Computed values

optB86b-vdW+SOC gives Fe2Si (iron silicide) (#189) a magnetization M of 1.3 μ_B/atom.

As measured, unstrained CaPb3 (Pm-3m) has a volume of 29.25 Å³/atom (diffraction). LDA predicts that CaPb3 (Pm-3m) (-2% biaxial strain in the (001) plane) has a mean atomic volume of 27 Å³/atom.

PET-OMAD-S (machine-learned potential) predicts that ordered PbCdS0.5Se1.5 (#156) has a formation energy from the elements of -0.4 eV/atom.

r2SCAN gives La4RhAg2In (R-3m) (+3% biaxial strain in the (0001) plane) an a of 5.551 angstrom, a cell length c of 25.28 angstrom, a ρ of 7.306 g/cm^3, a mean nearest-neighbour distance of 3.082 angstrom, a shortest Ag nearest-neighbour distance of 3.193 angstrom and a first-shell Ag bond distance (max.) of 4.036 angstrom.

Measurements on unstrained WO2 (P21/c) find a volume of 11.09 Å³/atom (diffraction). r2SCAN predicts that rutile WO2 (#136) (+1% biaxial strain in the (100) plane) has a mean atomic volume of 11 Å³/atom.

PBEsol gives In3Na2TiO6 (indium sodium titanium oxide) (#12) a mean atomic volume of 15 Å³/atom.

Experimentally, WS2 (single layer, P63/mmc) has a hole mass of 0.4 m_e (monolayer, film, 110 K, ARPES). r2SCAN+D3(BJ) gives WS2 (P-6m2) (at 3 GPa) a hole effective mass (harmonic mean over directions) of 0.783 m0.

PET-OMat-S (machine-learned potential) predicts that Fe2PtNi3 (P4/mmm) has a polycrystalline shear modulus in the Voigt-Reuss-Hill approximation of 78.74 GPa, a polycrystalline Young's modulus (Hill) of 207.8 GPa, an elastic constant C11 of 333.8 GPa, an elastic constant C12 of 86.39 GPa, an elastic constant C13 of 158.5 GPa and an elastic constant C33 of 253.5 GPa.

G0W0+BSE predicts that Zn3P2O8 (P-1) (-2.25% uniaxial strain along [010]) has a BSE refractive index at 589 nm of 1.762.

vdW-DF3-opt2 gives the Sc-Zr-Bi compound ScZrBi (#129) a formation energy from the elements of -0.5 eV/atom.

r2SCAN gives A15 Cr3Si (+2% biaxial strain in the (001) plane) an electronic DOS in a window of about ±0.2 eV centered on the Fermi energy of 0.672 states/eV per atom and an average in-plane stress (σxx + σyy)/2 (tensile > 0) of 10.61 GPa.

r2SCAN predicts that CaRhCl6 (calcium rhodium chloride) (#148) has a formation energy from the elements of -1.4 eV/atom.